SrSb2O4 [R-3m, rhombohedral]
functional: M08-HX
computed lowest direct band-gap energy E_dir: 5.368 eV

Pb2BiSbTe5 [P1, triclinic]
functional: HSEsol
computed lowest direct band-gap energy E_dir: 0.995 eV

C5H5NO [P41212, tetragonal], 6 GPa
functional: HSE06+D3
computed lowest direct band-gap energy E_dir: 4.250 eV
directionally averaged hole effective mass (harmonic mean): 2.220 m₀

Cl [Cmce]
functional: DSH
computed lowest direct band-gap energy E_dir: 6.595 eV

Rb2TiWN4 [I-4, tetragonal]
functional: DFT-LDA
computed lowest direct band-gap energy E_dir: 1.792 eV

Ge3ZnS4 [R-3m], on the lattice of Sn3ZnS4
functional: r²SCAN
computed lowest direct band-gap energy E_dir: 0.773 eV

BaSrRhH5 [Imm2, orthorhombic], +2.4% strain along the [100] axis, no transverse cell relaxation
functional: HSE
remark: doubtful: the k-points may have missed a band edge, or a crossing of bands
computed lowest direct band-gap energy E_dir: 1.310 eV

Nb2PbO6 [C2/c, monoclinic]
functional: vdW-DF-C09
computed lowest direct band-gap energy E_dir: 2.860 eV

GaAlAs2 [R3m, rhombohedral]
functional: r²SCAN
computed lowest direct band-gap energy E_dir: 1.465 eV

C20H8Br2Mn2O8S2 [P-1, triclinic]
functional: HSE
computed lowest direct band-gap energy E_dir: 3.166 eV

Mg2CdZnTe4 [Cm, monoclinic], -1.5% strain along the [001] axis, no transverse cell relaxation
functional: HSE
computed lowest direct band-gap energy E_dir: 2.332 eV
directionally averaged hole effective mass (harmonic mean): 0.388 m₀

PoSe2 [R-3m, rhombohedral]
functional: HSE
computed lowest direct band-gap energy E_dir: 0.652 eV

InSb3STe5 [Cm]
functional: HSE
computed lowest direct band-gap energy E_dir: 0.782 eV

Ca2AgCuS2F2 [P-4m2, tetragonal]
functional: GW (G0W0@PBE)
computed lowest direct band-gap energy E_dir: 2.179 eV
median photon energy hν for optical transitions: 6.840 eV

As2SSe2 [R-3m, rhombohedral]
functional: N12-SX
computed lowest direct band-gap energy E_dir: 0.906 eV

cubic BaSi2, 4.5 GPa
functional: HSE03
computed lowest direct band-gap energy E_dir: 0.212 eV
lab value: BaSi2 (Pnma): smallest direct gap = 1.39 eV (film, 500 nm, 295 K, direct absorption edge from photocurrent spectrum)

C8H18N4O6 [P21/c, monoclinic], 1 GPa
functional: HSE06+D3(BJ)
computed lowest direct band-gap energy E_dir: 5.181 eV

GaAl4As4Sb [Imm2, orthorhombic], +1.5% equibiaxial strain in (001), other strain components zero
functional: LC-ωPBE
remark: doubtful: the k-mesh, or the interpolation on it, may be too coarse
computed lowest direct band-gap energy E_dir: 7.168 eV

C4H7I2NS2 [Cc, monoclinic]
functional: DD-r²SCANH+SOC
computed lowest direct band-gap energy E_dir: 4.047 eV

In3Al2P4Sb [R3m, rhombohedral]
functional: MN15
computed lowest direct band-gap energy E_dir: 2.345 eV

PtN2O2 [R-3m, rhombohedral], +2.4% [1-100] uniaxial strain
functional: revTPSS
computed lowest direct band-gap energy E_dir: 2.197 eV

HfSeTe [I212121, orthorhombic]
functional: TASK
computed lowest direct band-gap energy E_dir: 2.468 eV

Lu2S3 [R-3m, rhombohedral], biaxial ε∥ = +2%, (0001) plane
functional: MS1
computed lowest direct band-gap energy E_dir: 3.043 eV

Ag5PO4Te [P4/nmm, tetragonal]
functional: r²SCAN
computed lowest direct band-gap energy E_dir: 1.085 eV

C24H12B2N4S4 [P-1, triclinic], 0.5 GPa
functional: vdW-DF3-opt1
computed lowest direct band-gap energy E_dir: 0.590 eV

PbHgZnSe3 [P3m1]
functional: B3LYP
computed lowest direct band-gap energy E_dir: 1.797 eV

Ge2Sn4Se5Te [P3m1, trigonal], +1.5% shear deformation between [1-100] and [11-20]
functional: HSE
computed lowest direct band-gap energy E_dir: 0.452 eV

Ca3In4O9 [R32, rhombohedral]
functional: GGA-PBEsol
computed lowest direct band-gap energy E_dir: 1.759 eV

KScIn2Br6 [R3, rhombohedral]
functional: OFR2
computed lowest direct band-gap energy E_dir: 2.435 eV

Rb4KNaBi2 [P-6m2, hexagonal]
functional: HSE
computed lowest direct band-gap energy E_dir: 0.343 eV

In2Ga3AlAs6 [C222], -1.5% biaxial strain in the (001) plane
functional: r²SCAN
computed lowest direct band-gap energy E_dir: 0.789 eV

SrCd2Br6 [C2/m]
functional: HSE
computed lowest direct band-gap energy E_dir: 3.932 eV